Simulation summary

compound, space group, system, functional, remark, result, experiment
CaCrSiO5, C2/c, -, PBE+U, -, V/N 11.5 Å³ per atom, -
NaO3P, No. 160, -, rev-vdW-DF2, -, lowest optical phonon frequency at Γ (imaginary shown as negative) -95.71 cm⁻¹, -
wurtzite SeZn, No. 186, -, PET-OMAD-S (machine-learned potential), -, V/N 22.4 Å³ per atom, volume 22.39 Å³/atom (diffraction)
InN2Ti, No. 12, uniaxially strained by +1% along [010], DFT (PBE), -, longest center-to-vertex distance in the In coordination polyhedron 2.385 Å; mean ε_trans -0.293 %, -
ordered Sn0.5Ge0.5F4, No. 12, -, r²SCAN+rVV10, -, V/N 11.9 Å³ per atom, -
S2SiTa2, No. 166, -1.5% isotropic strain within the (0001) plane, PBE+D3(BJ), -, V/N 17.9 Å³ per atom, -
NbS4Se4W3, No. 156, -, PBE+D3(BJ), -, V/N 18.8 Å³ per atom, -
ordered CdS0.6Se0.4, No. 160, uniaxially strained by +1.5% along [0001], PBE+D4, -, V/N 26.9 Å³ per atom, -
Fe9TaW2, No. 166, -, DFT (PBE), -, formation energy 0.04 eV atom⁻¹, -
C3TaWZr, No. 164, "ordered, space group P-3m1, 0% unlike pairs", DFT (LDA), doubtful: it includes the strain energy of another functional's geometry, formation energy -0.49 eV atom⁻¹, -
ordered In0.5Al0.5P, No. 156, -, PBE+D3, -, ε∞ (isotropic average) 9.098, -
Br6Cs2Pt, No. 225, in the Cs2PtCl6 lattice, DFT (PBEsol), doubtful, ε∞ (isotropic average) 4.860; mean long-wavelength refractive index 2.204, "unstrained Br6Cs2Pt (Fm-3m): refractive index 1.972 (powder, at 589 nm, grain immersion in white light)"
HfNbO8Si2, No. 3, -, DFT (r2SCAN), -, mean distance between the niobium site and the 6 closest atoms 2.030 Å, -
CrFe2Li3O6, No. 12, -, DFT (r2SCAN), -, max. atomic spin moment ms 4.090 Bohr magnetons, -
Sb3Te6Y, No. 160, -, PBE+D3(BJ), -, formation energy -0.43 eV atom⁻¹, -
Co2Ge6Ni, No. 164, external pressure of 9 GPa, DFT (PBEsol), -, calculated E_gap 0.00 eV, -
delta2-MoN, -, -, DFT (LDA), -, V/N 9.6 Å³ per atom, MoN (P63mc): volume 10.01 Å³/atom (diffraction)
AlCr2NbSe6, No. 146, -, PET-OMat-S (machine-learned potential), -, V/N 20.9 Å³ per atom, -
Zr2SeTe3, P-6m2, P3m1 order with 15% unlike pairs, PBE+D3(BJ), -, mass density 6.379 g/cm3; nearest-neighbor distance averaged over all atoms 2.855 Å; lattice parameter along the a axis 3.812 Å; unit cell dimension c 26.65 Å, -
CdHfMoO6, No. 149, -, vdW-DF-C09, -, formation energy -2.55 eV atom⁻¹, -
Ge2SSe, Pmc21, -, hybrid DFT (HSE06), -, calculated E_gap 1.54 eV, "Ge2SSe (alloy, Pnma): band gap 1.28 eV (optical absorption)"
Al3GaS4, I422, at 3 GPa, DFT (PBEsol), -, calculated E_gap 0.00 eV, -
GePb3Se4, -, 2D slab, HSE06@PBE, doubtful, E_vac − E_CBM 2.77 eV, -
cubic BaTiO3, Pm-3m, -, HSEsol, -, calculated Eg^dir 3.183 eV, "band gap 3.41 eV (thermal gap from high-temperature equilibrium conductivity (above 600 C), conductivity minimum vs PO2)"